L11 NiCu (R-3m)
functional: DFT-LDA
mean Fermi velocity: 3.677 10⁵ m/s

VNbO$_4$ (I-4m2), +1% biaxial strain in the (001) plane, other dimensions held
functional: DFT (PBEsol)
density of states within about 0.2 eV of the Fermi level: 0.614 states/eV per atom
spin polarisation near the Fermi level: 90.52 %
largest spin moment on one atom: 1.663 μB
energy relative to the unstrained cell: 3.406 meV/atom
mean in-plane stress, positive in tension: 4.832 GPa

Ti2TaNbAl12 (Pmmm), -1% uniaxial strain along [100]
functional: r2SCAN meta-GGA
lattice constant a: 3.785 Å
lattice constant b: 7.676 Å
lattice constant c: 8.576 Å
density: 4.621 g/cm³
mean distance to the nearest neighbour: 2.694 Å
shortest distance from Al to its first shell of neighbours: 2.692 Å

rutile PbO$_2$
functional: MACE-MPA-0 (machine-learned potential)
lowest optical phonon at the zone centre (negative if imaginary): 67.28 cm⁻¹

Co3Ni2Pd (P-3m1)
functional: DFT (PBE)
calculated band gap: 0.00 eV

Zn$_3$SeTe$_2$ (P3m1)
functional: Stillinger-Weber (force field)
shear modulus (Hill average): 28.29 GPa
Young's modulus (Hill average): 74.74 GPa
elastic constant C11: 114.7 GPa
elastic constant C12: 54.27 GPa
elastic constant C13: 45.35 GPa
elastic constant C33: 107.5 GPa

TiTa$_2$V$_5$C$_4$ (P3m1), -1.5% biaxial strain in the (0001) plane
functional: DFT (PBEsol)
volume: 11.4 Å³/atom

ordered Mg$_{0.5}$Zn$_{0.5}$ (Pm-3m), at 2.5 GPa
functional: DFT (PBEsol)
remark: without LO-TO splitting
top optical phonon: 231 cm-1

CoMn (Pm-3m)
functional: DFT (PBE)
density of states within about 0.2 eV of the Fermi level: 0.874 states/eV per atom
mean Fermi velocity: 2.976 10⁵ m/s
spin polarisation near the Fermi level: 83.32 %
largest spin moment on one atom: 2.747 μB

KInP2S7 (C2), -0.75% biaxial strain in the (001) plane
functional: HSE06@PBE
calculated band gap: 3.11 eV

LuInGa2O6 (P-3m1), on the lattice of ScInGa2O6
functional: DFT (PBEsol)
bulk modulus: 215 GPa

cubic SrTiO$_3$ (Pm-3m), +1.5% biaxial strain in the (001) plane, other dimensions held
functional: rigid-ion Morse (force field)
energy relative to the unstrained cell: 6.120 meV/atom
mean in-plane stress, positive in tension: 5.195 GPa

PtAlPb (Imma)
functional: SCAN
density of states within about 0.2 eV of the Fermi level: 0.242 states/eV per atom

Mo$_3$VS$_8$ (P-6m2), -4.5% biaxial strain in the (0001) plane, other dimensions held
functional: PBE+D3(BJ)
density of states within about 0.4 eV of the Fermi level: 0.217 states/eV per atom
spin polarisation near the Fermi level: -4.15 %
largest spin moment on one atom: 0.234 μB
energy relative to the unstrained cell: 65.08 meV/atom
mean in-plane stress, positive in tension: -14.64 GPa

ordered InP$_{0.5}$As$_{0.5}$ (P-4m2), -3% biaxial strain in the (001) plane
functional: PET-OMAD-S (machine-learned potential)
energy relative to the unstrained cell: 12.29 meV/atom
mean in-plane stress, positive in tension: -2.481 GPa

Mo2FeCo3Ga2 (Pn-3m)
functional: DFT (PBE)
energy of formation: -0.07 eV/atom

zinc-blende AlP, -0.8% biaxial strain in the (001) plane
functional: PBEsol+D3(BJ)
mean electron mass: 0.31 m_e

FeCo2 (I4/mmm)
functional: DFT (PBE)
density of states within about 0.2 eV of the Fermi level: 0.790 states/eV per atom
mean Fermi velocity: 3.748 10⁵ m/s
spin polarisation near the Fermi level: -55.22 %
largest spin moment on one atom: 2.576 μB

Pt$_2$NiCuAl$_5$ (P3m1)
functional: revTPSS
density of states within about 0.2 eV of the Fermi level: 0.488 states/eV per atom

FeNi (P4/mmm), on the lattice of FePd
functional: DFT (PBE)
net moment: 1.75 μB/atom
experiment: unstrained Fe0.5Ni0.5 (alloy, Fm-3m): saturation moment per atom 1.69 μB (experimental value quoted from Swartzendruber et al.)

ordered MoS$_{1.5}$Te$_{0.5}$, isolated sheet, +1.5% biaxial strain in its plane
functional: DFT (PBEsol)
hole mass (harmonic mean over directions): 4.994 m_e
energy relative to the unstrained cell: 5.768 meV/atom
mean in-plane stress, positive in tension: 2.178 N/m

A15 Ti3Ir (Pm-3n)
functional: DFT (PBE)
lowest optical phonon at the zone centre (negative if imaginary): 99.50 cm⁻¹

Ca$_2$TiZrO$_6$ (P4/mmm), at 2 GPa
functional: HSE06 hybrid DFT
calculated band gap: 3.93 eV

Ga$_3$NAs$_2$ (P3m1)
functional: DFT (PBEsol)
elastic constant C33: 180.2 GPa
elastic constant C44: 39.58 GPa
Poisson's ratio (Hill average): 0.300
Vickers hardness (empirical estimate): 5.787 GPa
longitudinal speed of sound in a polycrystal: 4.936 km/s
transverse speed of sound in a polycrystal: 2.639 km/s